| Crystal | Symmetry | Method | Mean atomic volume [Å³ per atom] | lab value |
|---|---|---|---|---|
| TiSnSe4 | P2/m | PBE+D3(BJ) | 23.4 | - |
| In₃PSb₂ | P3m1 | PET-MAD-S 1.6 (machine-learned potential) | 31.7 | - |
| Sr₂CaGa₃Ge₃H₃ | R3 | SevenNet-0+D3(BJ) (machine-learned potential) | 18.1 | - |
| TiO₂(B) | - | r2SCAN meta-GGA | 11.9 | TiO2 (P42/mnm): volume = 10.39 Å³/atom (diffraction) |
| Ga5AlPN5 | Cm | SevenNet-l3i5 (machine-learned potential) | 12.7 | - |
| AlIn₃Ga₄Sb₈ | Cm | PBE+D3(BJ) | 31.5 | - |
| AlSe | C2/m | rVV10 | 26.5 | - |
| fcc Pt | - | CHGNet 0.3.0 (machine-learned potential) | 15.7 | volume = 15.08 Å³/atom (diffraction) |
| BaPb3 | Pm-3m | DFT (PBE) | 34.0 | - |
| SnF₂ | P4₁2₁2 | PET-MAD-S 1.6 (machine-learned potential) | 18.0 | SnF2 (P212121): volume = 18.11 Å³/atom (diffraction) |
| Cd₄Zn₂Te₅S | P1 | r2SCAN meta-GGA | 31.0 | - |
| CaMgGe₂Si₂ | R3m | PET-OMat-S (machine-learned potential) | 21.7 | - |
| ThSbTe | P4/nmm | PET-OMat-S (machine-learned potential) | 30.2 | - |
| GeSiO₄ | P-42₁m | MACE-MPA-0+D3(BJ) (machine-learned potential) | 8.7 | - |
| FeCoNi | Imm2 | MEAM (force field) | 11.4 | - |
| CdMg3S3Se | R3m | r²SCAN+rVV10 | 23.9 | - |
| wurtzite ZnO | P6₃mc | Tersoff (force field) | 11.8 | volume = 11.80 Å³/atom (diffraction) |
| Ba4Zr2SnPbO12 | I4/mmm | r2SCAN meta-GGA | 14.9 | - |
| rock salt PbTe | - | DFT (PBEsol) | 33.2 | volume = 33.61 Å³/atom (298 K, diffraction) |
| AuCu₃ | R-3m | PET-OMat-S (machine-learned potential) | 13.7 | AuCu3 (Pm-3m): volume = 13.08 Å³/atom (diffraction) |
| Ca₂VN₃ | C2/c | r2SCAN meta-GGA | 14.0 | volume = 14.09 Å³/atom (293 K, diffraction) |
| MgZn₃O₄ | Pm-3m | RPBE | 10.4 | - |
| CdZnS2 | P3m1 | DFT (PBEsol) | 21.9 | - |
| rock-salt LaSb | Fm-3m | MACE-MPA-0 (machine-learned potential) | 35.3 | volume = 34.35 Å³/atom (diffraction) |
| NaAg₂BiTe₄ | Fmm2 | PET-OMAD-S (machine-learned potential) | 35.4 | - |
| Zr₂Se₃S | Cm | PET-OMat-S+D3(BJ) (machine-learned potential) | 23.8 | - |
| HfGeSi₂O₈ | I-4m2 | DFT (PBE) | 10.4 | - |
| BaSr | Pm-3m | PET-OMAD-S (machine-learned potential) | 55.3 | - |
| TiTaSi₂ | R-3m | DFT (PBE) | 16.8 | - |
| C14 Mg₂Y | - | MEAM (force field) | 25.6 | volume = 25.65 Å³/atom (diffraction) |
| AlGaPAs | Pmc21 | DFT-LDA | 21.2 | - |
| VTaGeSi₃ | P4mm | MACE-MPA-0 (machine-learned potential) | 14.1 | - |